Task: estimate the DFT (PBEsol) result for Cu₂CdGeS₂Te₂ (space group No. 42).
Answer: formation energy -0.24 eV/atom

Q: What does DD-r2SCANH give for C₆Al₂Cl₁₀N₂S₄ (space group No. 2) (uniaxial strain ε = +2% along [001])?
A: The calculated direct band gap is 2.547 eV.

Task: estimate the HSE06 hybrid DFT result for Ba₂NiAg₃Si₂ (space group No. 156) (pressure: 6 GPa).
Answer: V/N 22.0 Å³/atom

Q: What does r2SCAN meta-GGA give for chalcopyrite ZnSnP₂ (+2% (001) biaxial strain, out-of-plane dimension fixed)?
A: The photon energy at which the absorption coefficient reaches 10 μm⁻¹ is 2.060 eV, the reflectivity R(λ = 589 nm) is 38.77 %, the n(589 nm) is 4.220, the k at 589 nm is 0.567, the n(193 nm) is 1.431 and the k at 193 nm is 2.506.

Task: estimate the HSE06+D3(BJ) result for HfSn3S8 (space group P3m1).
Answer: calculated direct band gap 2.508 eV

Task: estimate the PET-MAD-S 1.6 (machine-learned potential) result for La3RuGa (space group Fmmm).
Answer: lowest zone-center optical phonon frequency (negative if imaginary) 20.54 cm⁻¹

Task: estimate the MACE-MPA-0 (machine-learned potential) result for ScNiCr₂O₆ (space group No. 146) (remark: not the ground state).
Answer: bulk modulus B_0 195 GPa

Q: What does r2SCAN meta-GGA give for Hf4ZrTiN4O6 (space group Cm) (at 6 GPa)?
A: The median optical transition energy is 7.361 eV.

Q: What does vdW-DF-cx give for MgTiAg₄ (space group No. 65) (uniaxial strain ε = +1.5% along [100])?
A: The calculated bandgap energy is 0.00 eV.

Task: estimate the DFT (PBEsol) result for TiCo₆Ge₆ (space group No. 191) (uniaxial strain ε = -0.75% along [0001]).
Answer: DOS within ~0.4 eV of E_F 0.753 states/eV per atom, total energy per atom referenced to zero strain 0.731 meV atom⁻¹ and tension-positive uniaxial stress -2.707 GPa

Task: estimate the MACE-MPA-0 (machine-learned potential) result for ScPt₂Ge (space group No. 63).
Answer: formation energy -0.99 eV/atom

Q: What does rev-vdW-DF2 give for HfSn₂Te₆ (space group No. 12) (uniaxial strain ε = -1.5% along [001])?
A: The V/N is 31.1 Å³/atom.

Task: estimate the DFT (PBEsol) result for MoCo₇ (space group No. 187).
Answer: bulk modulus B_0 260 GPa

Q: What does r2SCAN meta-GGA give for Ni₃AuCu₂Sn₂ (space group No. 38)?
A: The lattice constant a is 4.289 Å, the unit-cell edge length b is 5.630 Å, the lattice parameter c is 9.366 Å, the density ρ is 10.83 g/cm³ and the avg. NN distance r_NN is 2.586 Å.

Task: estimate the HSE06 hybrid DFT result for SrHOBr (space group C2/m).
Answer: calculated bandgap energy 5.68 eV

Q: What does DFT (PBEsol) give for GaNbO4 (space group C2/m) (+4.5% biaxial strain in the (001) plane) (remark: doubtful)?
A: The electron effective mass is 1.38 m_0.

Task: estimate the PET-OMat-S+D3(BJ) (machine-learned potential) result for Ag3VSSe3 (space group R3m).
Answer: formation energy -0.24 eV/atom

Task: estimate the r2SCAN meta-GGA result for Sr₂CoO₃Cl (space group No. 129) ((100)-layered antiferromagnetic order) (remark: doubtful: the run may have ended in a false, metastable or unconverged electronic or spin state).
Answer: V/N 15.5 Å³/atom
As measured, Sr2CoO3Cl (P4/nmm) has a volume of 15.57 Å³/atom (diffraction).

Task: estimate the PET-MAD-S 1.6 (machine-learned potential) result for Nb3MoC4 (space group I4/mmm).
Answer: lowest zone-center optical phonon frequency (negative if imaginary) -135.8 cm⁻¹

Task: estimate the r2SCAN meta-GGA result for TiCuAl₂ (space group No. 123).
Answer: formation energy -0.37 eV/atom

Task: estimate the rev-vdW-DF2 result for Hf₄TiSe₅Te₅ (space group No. 156).
Answer: DOS within ~0.4 eV of E_F 0.331 states/eV per atom

Q: What does HSE06 hybrid DFT give for Pb₆HgSTe₆ (space group No. 160)?
A: The calculated direct band gap is 1.041 eV.

Q: What does MACE-MPA-0 (machine-learned potential) give for CrWPt₆ (space group No. 187)?
A: The lowest zone-center optical phonon frequency (negative if imaginary) is 56.77 cm⁻¹.

Q: What does PET-OMat-S (machine-learned potential) give for Cu₃SbTe₄ (space group No. 121)?
A: The V/N is 28.6 Å³/atom.